DFT results

compound, symmetry, functional, result, lab value
Ag2S, Cmcm, HSE, volume 22 Å³/atom, Ag2S (P21/c): volume 18.90 Å³/atom (diffraction)
SmNiAsO, #129, r²SCAN, volume 16 Å³/atom, -
Sr3Te2Br2, #199, r2SCAN+rVV10, shear modulus 9 GPa; Young's modulus 23 GPa, -
LiY4GaSi2, #140, r²SCAN, mean energy of a set of vacancies 2.03 eV, -